DFT results

ordered In$_{0.5}$Ga$_{0.5}$N [I$\bar{4}$2d]; PBE; computed smallest direct gap: 0.312 eV [lab value: In0.5Ga0.5N (alloy, wurtzite, P63mc): band gap = 1.75 eV (film, 295 K, optical absorption)]
TiSn$_3$S$_6$Se$_2$ [Cm]; mBJ; computed smallest direct gap: 0.904 eV
ordered Si$_{0.5}$Ge$_{2.5}$N$_4$ [Pm], +0.5% biaxial strain in the (001) plane; vdW-DF2; computed smallest direct gap: 2.542 eV
zinc-blende GaN [F$\bar{4}$3m]; HSE06@PBE; computed smallest direct gap: 2.874 eV [lab value: band gap = 3.3 eV (cubic)]
Cs$_2$Pt$_3$S$_2$Se$_2$ [Fmm2], +2% biaxial strain in the (001) plane; HSE06@PBE; computed smallest direct gap: 2.550 eV
LiBiO3 [R-3c]; PBE; computed smallest direct gap: 0.670 eV [lab value: LiBiO3 (Pccn): optical gap = 1.8 eV (diffuse reflectance)]
vacancy-ordered double perovskite Cs$_2$SnCl$_6$; HSE06@PBE; computed smallest direct gap: 3.989 eV [lab value: optical gap = 4.89 eV (powder, diffuse reflectance)]
ordered AlAs$_{0.5}$Sb$_{0.5}$ [P$\bar{4}$m2], -3% uniaxial strain along [100]; r2SCAN; computed smallest direct gap: 0.852 eV
RbCdF$_3$ [Pm$\bar{3}$m], -2.25% biaxial strain in the (110) plane; GW (G0W0 from PBE); computed smallest direct gap: 7.455 eV
Cs$_2$TlBiBr$_6$ [Fm$\bar{3}$m]; PBEsol; computed smallest direct gap: 1.614 eV
ordered Hf$_{0.5}$Zr$_{0.5}$O$_2$ [Pmmn]; PBE; computed smallest direct gap: 4.280 eV
Ag$_2$PbP$_2$O$_7$ [P$\bar{1}$], -3% uniaxial strain along [100]; HSE06@PBE; computed smallest direct gap: 3.720 eV
Ca$_3$BiPO$_8$ [R3m]; PBEsol; computed smallest direct gap: 1.586 eV
enargite Cu$_3$AsS$_4$, +1.5% biaxial strain in the (001) plane, other dimensions held; HSE06; computed smallest direct gap: 0.574 eV [lab value: unstrained Cu3AsS4 (Pmn21): smallest direct gap = 1.44 eV (optical and photocurrent spectra)]
elpasolite Na$_2$LiAlH$_6$, +1% uniaxial strain along [110]; PBE; computed smallest direct gap: 2.897 eV
cubic perovskite BaTiO$_3$, -2.4% uniaxial strain along [111]; GW (G0W0 from PBE); computed smallest direct gap: 3.023 eV [lab value: unstrained BaTiO3 (Pm-3m): band gap = 3.41 eV (thermal gap from high-temperature equilibrium conductivity (above 600 C), conductivity minimum vs PO2)]
ordered GaSe$_{0.875}$S$_{0.125}$ [Cm], +2.25% shear strain between [100] and [010]; PBE+D3(BJ); computed smallest direct gap: 0.849 eV
PbFe$_2$O$_4$ [Cc], +1.5% shear strain between [010] and [001]; PBE; computed smallest direct gap: 1.527 eV
LaSb$_5$O$_{12}$ [R$\bar{3}$m]; r2SCAN; computed smallest direct gap: 3.839 eV
ordered Cd$_{0.5}$Zn$_{0.5}$O [P3m1]; PW91 (remark: doubtful: the gap is so narrow that the bands may be crossed or inverted); computed smallest direct gap: 0.059 eV
laffittite (AgHgAsS$_3$), -4.5% biaxial strain in the (001) plane; LDA; computed smallest direct gap: 1.279 eV [lab value: unstrained AgHgAsS3 (Cc): optical gap = 1.9 eV (at an unstated temperature)]
β-MoSi$_2$, +2.4% uniaxial strain along [1-100], other dimensions held; HSEsol; computed smallest direct gap: 0.979 eV
ordered GaSe$_{0.625}$S$_{0.375}$ [P3m1], +1% biaxial strain in the (0001) plane; HSE06@PBE; computed smallest direct gap: 1.657 eV
Hf2SnSiO8 [I-4m2], -3% biaxial strain in the (110) plane; HSE06@PBE; computed smallest direct gap: 5.658 eV
Ge7Si [Amm2]; r2SCAN+D3(BJ); computed smallest direct gap: 0.538 eV
SrCaHf$_2$O$_6$ [P4/mmm]; rSCAN; computed smallest direct gap: 4.644 eV
ordered Al$_{0.25}$Ga$_{0.75}$N [P3m1]; PBEsol; computed smallest direct gap: 2.308 eV [lab value: Al0.25Ga0.75N (alloy, P63mc): band gap = 3.95 eV (film, 106 nm, 300 K, spectroscopic ellipsometry)]
Zr$_3$N$_2$O$_3$ [Cmc2$_1$], +1.5% biaxial strain in the (001) plane; PBEsol; computed smallest direct gap: 2.776 eV
YSc$_6$InN$_8$ [C2/m]; HSEsol; computed smallest direct gap: 1.332 eV
PbGe$_2$SiO$_8$ [Cmm2]; PBE; computed smallest direct gap: 0.805 eV
ordered Zr$_{0.75}$Hf$_{0.25}$O$_2$ [Pmm2], +3% uniaxial strain along [001]; PBEsol; computed smallest direct gap: 4.255 eV
Li$_2$TiO$_3$ [C2/c], -2.4% biaxial strain in the (001) plane; HSE06; computed smallest direct gap: 3.977 eV